cubic Mg2Ge: calculated and measured properties

Shear modulus
- lab: 46.9 GPa (single crystal, isotropic average of measured single-crystal elastic constants)
- lab: 46.8 GPa (Voigt average from measured stiffnesses)
- calculated, DFT (r2SCAN): 50 GPa
- calculated, DFT (LDA): 46.83 GPa
- calculated, DFT-PBEsol: 43.36 GPa
- calculated, hybrid DFT (HSE06): 47.6 GPa
- calculated, HSEsol: 49.1 GPa
- calculated, PET-OMAD-S (machine-learned potential): 35.3 GPa
- calculated, DFT-PBE: 42.2 GPa
- calculated, PET-OMat-S (machine-learned potential): 37.05 GPa
- calculated, CHGNet 0.3.0 (machine-learned potential): 15.41 GPa
- calculated, MACE-MPA-0 (machine-learned potential): 33.49 GPa
- calculated, optB86b-vdW: 44.5 GPa
- calculated, OFR2: 49.5 GPa
- calculated, PBE0: 48.2 GPa
- calculated, vdW-DF3-opt2: 44.2 GPa

Lattice constant a
- lab: 6.384 Å (antifluorite)
- lab: 6.392 Å (fluorite type (C1))
- lab: 6.38 Å (antifluorite, 298 K)
- lab: 6.39 Å
- calculated, BLYP: 6.471 Å
- calculated, PBE0: 6.377 Å
- calculated, DFT-PBEsol: 6.361 Å
- calculated, r2SCANh: 6.356 Å
- calculated, vdW-DF2: 6.489 Å
- calculated, rev-vdW-DF2: 6.382 Å
- calculated, DFT (r2SCAN): 6.355 Å
- calculated, OFR2: 6.314 Å
- calculated, hybrid DFT (HSE06): 6.379 Å
- calculated, DFT-PBE: 6.42 Å
- calculated, AM05: 6.37 Å
- calculated, RPBE: 6.483 Å
- calculated, HSE06+D3: 6.267 Å
- calculated, DFT (LDA): 6.285 Å

Static dielectric constant
- lab: 21.7
- calculated, RPBE: 25.5
- calculated, HSE06+D3: 18.6
- calculated, PBE+D3: 22.4
- calculated, hybrid DFT (HSE06): 20.8
- calculated, DFT (r2SCAN): 19.5
- calculated, BLYP: 27.4
- calculated, r2SCAN+rVV10: 19.3
- calculated, HSEsol: 20.3
- calculated, r2SCAN+D4: 19.3
- calculated, revPBE+D3: 20.9
- calculated, DFT-PBE: 24.9
- calculated, r2SCAN+D3: 18.9
- calculated, revPBE: 25.3